Calculated properties

Fr2SiS3 [P42/m] | r2SCANh | E_form: -1.28 eV per atom
Al7C3N3 [P63mc] | DFT (r2SCAN) | crystal density: 3.08 g/cm3 | energy relative to the most stable decomposition products: 110 meV per atom | cohesive energy per atom: 5.56 eV per atom | total DOS at the Fermi energy: 0.10 per eV per atom [expt.: density 3.102 g/cm³ (X-ray density, X-ray diffraction)]
orthorhombic barium bismuth indium telluride Ba₂BiInTe₅ [Cmc2₁, No. 36] | r2SCAN+rVV10 | computed VBM–CBM gap: 1.11 eV
cubic Laves phase TaBe₂ | DFT (r2SCAN) | bulk modulus B: 174 GPa
orthorhombic bismuth orthoborate (BiBO₃) [Pna2₁, No. 33] | r2SCAN+rVV10 | E_form: -2.00 eV per atom
tetragonal sodium molybdenum fluoride Na₂MoF₆ [P4₂/mnm, No. 136] | r2SCAN+U | crystal density: 3.35 g/cm3 | energy relative to the most stable decomposition products: -9 meV per atom
orthorhombic TiNiSi | r2SCANh | E_form: -0.90 eV per atom
AlB2-type zirconium diboride | DFT-PBE | E_form: -1.02 eV per atom [expt.: formation enthalpy -324 kJ/mol (298 K)]
orthorhombic silver iron chromium fluoride AgFeCrF₇ [Cmc2₁, No. 36] | r2SCAN+rVV10 | crystal density: 4.33 g/cm3 | energy relative to the most stable decomposition products: 19 meV per atom | cohesive energy per atom: 4.34 eV per atom
monoclinic barium lead oxide BaPbO₂ [Cc, No. 9] | rev-vdW-DF2 | atomic volume: 20.1 Å^3/atom
Nd2Cu2O5 [Pbam] | r2SCAN linear response | spin-wave bandwidth (linear response): 382 meV | Weiss constant θ from linear-response Jij: -231 K | spin-wave velocity (linear response): 137.0 km s⁻¹ | linear-response MFA antiferromagnetic transition temperature T_N: 415 K
trigonal iron tantalum sulfide FeTa₂S₆ [P3̄, No. 147] | DFT (r2SCAN) | max. atomic moment: 3.41 μB | saturation magnetization: 0.00 T | E(lowest non-FM order) − E(FM): -14 meV per magnetic atom
rhombohedral sodium lutetium sulfide (NaLuS₂) [R3̄m, No. 166], compare: mixture | DFT-PBE | volume per atom (PBE): 22.04 Å^3/atom | PBE formation energy: -1.830 eV per atom [expt.: volume 21.69 Å³/atom (300 K, diffraction)]
tetragonal Ti-Mo-Sn compound TiMoSn₄ [I4/mcm, No. 140] | DFT (r2SCAN) | atomic volume: 21.7 Å^3/atom
triclinic cesium iron selenide Cs₃FeSe₃ [P1̄, No. 2] | r2SCAN+rVV10 | max. atomic moment: 3.56 μB | saturation magnetization: 0.00 T | E(lowest non-FM order) − E(FM): -144.1 meV per magnetic atom
orthorhombic calcium nickel oxide CaNi₃O₆ [Cmcm, No. 63] | r2SCAN+rVV10 | crystal density: 4.61 g/cm3 | energy relative to the most stable decomposition products: -5 meV per atom | cohesive energy per atom: 4.95 eV per atom